Task: estimate the PBEsol result for a tantalum dopant on a titanium site in ordered Ba0.5Sr0.5Hf0.5Ti0.5O3 (space group I-4, #82) (1 in every 4 substituted).
Answer: lattice constant a 5.715 Å, lattice constant c 8.113 Å, mean distance from the doped site to its 6 nearest neighbours 1.986 Å and change in volume per atom 1.300 %

Q: What does PBE give for K2O (space group P-3, #147)?
A: The formation energy is -1.0 eV/atom.
As measured, K2O (Fm-3m) has a formation enthalpy of -85 kcal/mol.

Task: estimate the PBE result for neutral antisite tantalum on the silicon sublattice (site 1 of 3) in C4Si3Ta (space group P3m1, #156) (supercell of 32 atoms).
Answer: density of states within about 0.4 eV of the Fermi level 0.229 states/eV per atom

Task: estimate the PBEsol result for a neutral O vacancy (next to 3 Hf) in Hf2ZrSnO8 (space group Pmmm) (24-atom cell, from the pure elements) (remark: doubtful).
Answer: formation energy 7.1 eV

Task: estimate the PBEsol result for Ag.
Answer: density of states within about 0.4 eV of the Fermi level 0.278 states/eV per atom, shear modulus (Hill average) 35.61 GPa, Young's modulus (Hill average) 97.21 GPa, elastic constant C11 145.1 GPa, elastic constant C12 107.2 GPa and elastic constant C44 54.29 GPa
Experiment gives it a shear modulus of 30.3 GPa (fcc), a Young's modulus of 75.8 GPa (298 K), a C11 of 124 GPa (single crystal, 300 K), a C12 of 93.4 GPa (A1, single crystal, 298 K, adiabatic) and a C44 of 43.7 GPa (single crystal).

Task: estimate the PBE result for a neutral Sn-on-Cu antisite in AuCuSnBi (space group P3m1) (36-atom cell).
Answer: mean outward shift of the defect site's first shell of neighbours 0.177 Å and largest shift of a host atom 0.216 Å

Task: estimate the MACE-MPA-0 (machine-learned potential) result for AgAl8CuNi6 (space group Cmmm, #65).
Answer: volume 13 Å³/atom

Q: What does r2SCAN give for a silicon dopant on an antimony site (next to 1 Al and 3 In) in ordered In0.4Al0.6Sb0.4As0.6 (space group Cm, #8) (1 in every 6 substituted) (remark: doubtful: the moment doesn't fit the electron count, so bands are partly filled on this k-mesh)?
A: The net spin moment of the cell is 0.556 μB and the largest spin moment on one atom is 0.061 μB.

Q: What does PBE+D3(BJ) give for Sb2S2BrI (space group Pmn21)?
A: The formation energy is -0.6 eV/atom.

Task: estimate the r2SCAN result for Li2BrCl (space group P4/mmm).
Answer: energy of mixing from LiBr and LiCl in the Fm-3m structure 15.44 meV/atom

Q: What does PBE give for Ru substituting for Co (next to 6 Co, 2 Ni and 4 Rh) in RhCo2Ni (space group Pmm2) (6.25% Ru)?
A: The lattice constant a is 2.601 Å, the lattice constant b is 4.130 Å, the lattice constant c is 4.470 Å, the mean distance from the doped site to its 12 nearest neighbours is 2.590 Å and the change in volume per atom is 0.935 %.

Task: estimate the HSE06 result for a (100) slab of ordered Hf0.5Ti0.5O2 (slab thickness of about 8 Å).
Answer: electron affinity 3.3 eV

Task: estimate the r2SCAN result for an aluminum dopant on an indium site (next to 1 As and 3 P) in As3Ga4In2P3 (space group P1, #1) (1 in every 6 substituted).
Answer: lattice constant a 6.945 Å, lattice constant b 6.955 Å, lattice constant c 6.963 Å, mean distance from the doped site to its 4 nearest neighbours 2.436 Å and change in volume per atom -1.198 %

Q: What does PBEsol give for CuZn(11-20) surface (space group R-3m, #166) (film thickness 7.8 Å)?
A: The density of states within about 0.2 eV of the Fermi level is 0.281 states/eV per atom.

Q: What does PET-OMat-S (machine-learned potential) give for Nb5VN3 (space group Cm)?
A: The volume is 13 Å³/atom.

Q: What does rev-vdW-DF2 give for a tellurium dopant on a bromine site in BrNa4P (space group R-3m, #166) (1 in every 4 substituted) (remark: doubtful: it includes the strain energy of another functional's geometry)?
A: The substitution energy is 1.1 eV.

Task: estimate the PBEsol result for GeO8SiTaY (space group I-4, #82) (remark: doubtful).
Answer: mean electron effective mass 2.09 m_e

Task: estimate the HSE06 result for a carbon dopant on a nitrogen site (site 4 of 4) in Hf3N8Pb3 (space group Imm2, #44) (1 in every 16 substituted) (remark: doubtful).
Answer: net spin moment of the cell 0.500 μB and largest spin moment on one atom 0.083 μB

Q: What does PBE give for Nb2C (space group P-3m1)?
A: The lattice constant a is 3.134 Å and the lattice constant c is 4.987 Å.
Measurements on it find a = 3.128, c = 4.974 Å (Mo2C type, pseudohexagonal).

Q: What does PBEsol give for NbP3Ta2(10-10) surface (space group P-62m, #189) (film thickness 14.8 Å)?
A: The surface energy is 2.8 J/m2.

Q: What does AM05 give for a gold dopant on a zinc site in ordered Mg0.5Zn0.5O (space group R-3m, #166) (1 in every 7 substituted)?
A: The net spin moment of the cell is 1 μB and the largest spin moment on one atom is 0.465 μB.

Q: What does r2SCAN give for a sheet of AlIn5Te3Se3?
A: The computed band gap is 1.8 eV.

Task: estimate the WC result for the (001) surface of NiCu (space group P4/nmm) (14.1 Å film).
Answer: density of states at the Fermi level 1.324 states/eV per atom, spin polarisation near the Fermi level -66.73 % and largest spin moment on one atom 0.405 μB

Q: What does PBEsol give for Ge2Sb2Te5(0 1 0) surface (space group Cm, #8) (film thickness 9.0 Å)?
A: The mean distance to the nearest neighbour is 2.809 Å, the distance between the film's outermost nuclei is 6.578 Å and the shortest distance between two atoms is 2.688 Å.

Q: What does r2SCAN give for neutral antisite germanium on the silicon sublattice (next to 4 Ge, 1 Mo, 1 Si and 4 W) in Ge2MoSi4W2 (space group Fmm2, #42) (27-atom host supercell, chemical potentials taken from the elemental phases)?
A: The formation energy is 0.6 eV.

Task: estimate the PBEsol result for tetragonal Si2W(0 0 1) surface (film thickness 3.9 Å).
Answer: work function 4.5 eV
When Si2W (I4/mmm) is measured, the work function is 4.7 eV (300 K).

Task: estimate the PET-OMat-S (machine-learned potential) result for Hg substituting for Ga (site 1 of 4) in Ga6AsSb5 (space group Pmm2) (1 in 12).
Answer: substitution energy 0.8 eV

Task: estimate the PBE result for ilmenite-type ZnSiO3 (space group R-3).
Answer: lattice constant a 4.808 Å, lattice constant c 14.01 Å, density 5.026 g/cm³, mean distance to the nearest neighbour 1.834 Å and mean distance from Zn to its 3 nearest neighbours 1.998 Å
Measurements on ZnSiO3 (R-3) find a = 4.746, c = 13.757 Å (ilmenite) and a density of 5.253 g/cm³ (ilmenite, X-ray density, powder X-ray diffraction).

Task: estimate the PBE result for ordered In0.5Ga0.5P0.5As0.5(11-20) surface (space group P3m1, #156) (film thickness 6.1 Å).
Answer: computed smallest direct gap 1.416 eV

Task: estimate the LDA result for SSeTa (space group P63mc, #186).
Answer: density of states within about 0.2 eV of the Fermi level 0.810 states/eV per atom

Q: What does HSE06 give for a two-dimensional (2D) nanosheet of CrGeTe3 (space group R-3, #148) (layer count 2)?
A: The ionization energy is 5.2 eV.

Q: What does optB86b-vdW give for Sn3Y (space group Pm-3m, #221) (remark: doubtful: the k-mesh, or the interpolation on it, may be too coarse)?
A: The density of states within about 0.2 eV of the Fermi level is 0.499 states/eV per atom.